{"compound": "Tl3Sc2CrSe6", "space_group": "C2/m", "method": "r²SCAN+rVV10", "Tl 6s electron count per atom (filled states)": 1.8, "occupied Tl 6s band center relative to the valence band maximum [eV]": -5.52, "Tl 6p electron count per atom (filled states)": 1.0, "Sc 3d electron count per atom (filled states)": 1.6, "Cr 3d electron count per atom (filled states)": 4.7, "occupied Cr 3d band center relative to the valence band maximum [eV]": -2.85}
{"compound": "La2CuGaSe5", "space_group": "Cmc21", "method": "r²SCAN + spin-orbit coupling", "spin-splitting energy ΔE (VB) [meV]": 0.00, "spin-splitting coefficient αVB [eV Å]": 0.11, "spin splitting of the conduction band [meV]": 0.00, "SOC-induced spin-splitting parameter α (conduction band) [eV Å]": 0.25}
{"compound": "ZrTiZnIn", "space_group": "P4mm", "method": "r2SCAN meta-GGA", "remark": "metallic, and in good metals electrons carry most of the heat", "electronic thermal conductivity κe at 300 K estimated using the Wiedemann-Franz law [W/m-K]": 14, "bulk/shear modulus ratio": 1.90, "longitudinal wave velocity [km s⁻¹]": 4.98, "shear sound velocity [km s⁻¹]": 2.77, "Debye-averaged speed of sound [km s⁻¹]": 3.09, "Debye temperature [K]": 346, "minimum lattice contribution to the thermal conductivity [W/m-K]": 0.83}
{"compound": "NiCo3Cr8S16", "space_group": "R3m", "method": "r2SCAN meta-GGA", "shear modulus μ [GPa]": 36.1, "Young's modulus [GPa]": 95.7, "Poisson ratio": 0.32, "crystallographic density Dx [g cm⁻³]": 3.99, "bulk modulus (K) [GPa]": 90.9, "A^U": 0.86}
{"compound": "TmPd2Si2", "space_group": "I4/mmm", "method": "r2SCAN meta-GGA", "bare conduction-electron plasma energy Ep [eV]": 5.60, "smallest principal value of unscreened ħω_p [eV]": 4.78, "lowest volume plasmon energy Ep [eV]": 16.49, "plasmonic FOM (−Re ε/Im ε) at 633 nm": 0.45, "solar absorptivity of the opaque material [%]": 39, "luminous transmittance of a 10 nm thick film [%]": 41}
{"compound": "Mg3Pd2PtIn3", "space_group": "P-62m", "method": "r2SCAN meta-GGA", "ε2 at 3 eV excluding the intraband (Drude) term": 9.3, "ε2 at 5 eV excluding the intraband (Drude) term": 6.4}
{"compound": "La3WO6Cl3", "space_group": "P63/m", "method": "HSE06 hybrid DFT", "computed VBM–CBM gap [eV]": 4.6, "observed": "optical gap = 3.84 eV (powder, diffuse reflectance)"}
{"compound": "C28H22CuN4O6", "space_group": "P-1", "method": "r²SCAN+rVV10", "DOS effective mass md* of the conduction band [m₀]": 13, "conduction band effective density of states Nc at 300 K [cm⁻³]": 1.1e+21, "gap to the next-higher conduction band in the same spin channel [eV]": 0.02, "ΔE from CBM to opposite-spin CBM [eV]": 0.01, "hole DOS mass mdh [m₀]": 9.2, "effective density of states at the valence band edge at 300 K [cm⁻³]": 7e+20}
{"compound": "BaPt5Si2", "space_group": "Immm", "method": "r2SCAN meta-GGA", "shear modulus μ [GPa]": 59.2, "Young's modulus [GPa]": 155, "Poisson ratio": 0.31, "crystallographic density Dx [g cm⁻³]": 13.7, "bulk modulus (K) [GPa]": 129, "A^U": 0.57}
{"compound": "BaPtZn2Ga", "space_group": "Imm2", "method": "r2SCAN meta-GGA", "E_form [eV/atom]": -0.5}
{"compound": "BaCaGa3", "space_group": "Cmcm", "method": "r2SCAN meta-GGA", "computed VBM–CBM gap [eV]": 0.0}
{"compound": "Y4InSnC2", "space_group": "P-6m2", "method": "r2SCAN meta-GGA", "electric field gradient (EFG) Vzz at indium nuclei [×10²¹ V/m²]": -34.8, "asymmetry parameter η of the In EFG tensor": 0.00, "absolute value of the nuclear quadrupole coupling constant of indium [MHz]": 650, "highest NQR transition frequency for In [MHz]": 108, "electric field gradient (EFG) Vzz at tin nuclei [×10²¹ V/m²]": -41.3, "asymmetry parameter η of the Sn EFG tensor": 0.00}